Computed values

Formula & Symmetry & Case & Theory & Remark & Least direct gap by G0W0 from r2SCAN [eV] & Excess of the least direct gap over the band gap by G0W0 from r2SCAN [eV] & measured \\
\hline
In$_2$TeS$_2$ & No. 109 & start: r²SCAN & G0W0@r2SCAN & - & 3.12 & 0.03 & - \\
ordered Ga$_{0.2}$Al$_{0.8}$As & No. 82 & start: r²SCAN & G0W0@r2SCAN & - & 2.91 & 0.51 & - \\
ordered Ba$_{0.5}$Ca$_{0.5}$H$_2$ & No. 129 & start: r²SCAN & G0W0@r2SCAN & - & 4.04 & 0.40 & - \\
CdNiF6 & R-3 & start: r²SCAN & G0W0@r2SCAN & - & 4.34 & 0.00 & - \\
Si$_4$B$_4$O$_7$N$_4$H$_2$ & No. 6 & start: r²SCAN & G0W0@r2SCAN & - & 7.48 & 0.21 & - \\
ordered Sn$_{0.25}$Ge$_{0.5}$Si$_{0.25}$ & No. 122 & start: r²SCAN & G0W0@r2SCAN & - & 1.13 & 0.11 & - \\
ZnPt3O6 & Cmmm & start: r²SCAN & G0W0@r2SCAN & - & 1.24 & 0.06 & - \\
Y$_2$O$_2$CN$_2$ & No. 164 & - & G0W0@r2SCAN & - & 5.95 & 0.03 & - \\
V$_2$InLi$_3$O$_8$ & No. 146 & start: r²SCAN & G0W0@r2SCAN & - & 5.89 & 0.05 & - \\
W4Mo5Se6S36 & P3 & start: r²SCAN & G0W0@r2SCAN & - & 2.48 & 0.00 & - \\
SnNbO3F & Pna21 & start: r²SCAN & G0W0@r2SCAN & - & 4.06 & 0.07 & - \\
Mg3Zn5Pt4O16 & Cm & start: r²SCAN & G0W0@r2SCAN & - & 3.19 & 0.13 & - \\
RaPo & No. 225 & start: r²SCAN & G0W0@r2SCAN & - & 2.85 & 0.00 & - \\
Pd$_2$Y$_2$O$_7$ & No. 227 & - & G0W0@r2SCAN & - & 2.79 & 0.38 & - \\
Cs2ZnGeS4 & C2 & start: r²SCAN & G0W0@r2SCAN & - & 5.03 & 0.08 & - \\
monoclinic fergusonite-type NbHoO$_4$ & - & - & G0W0@r2SCAN & 4f levels left out & 5.90 & 0.13 & band gap = 4.9 eV (monoclinic fergusonite, powder, 300 K, diffuse reflectance) \\